At the DFT (r2SCAN) level, MnTe$_2$ (Pnnm) shows a formation energy of -0.38 eV/atom. When MnTe2 (Pa-3) is measured, the formation enthalpy is -125 kJ/mol (at 298 K, from electromotive forces at 300–450 K).
According to DFT (r2SCAN), D024 TiNi$_3$ has a formation energy of -0.47 eV/atom. Measurements on TiNi3 (P63/mmc) find a formation enthalpy of -168.8 kJ/mol (298 K, direct synthesis calorimetry).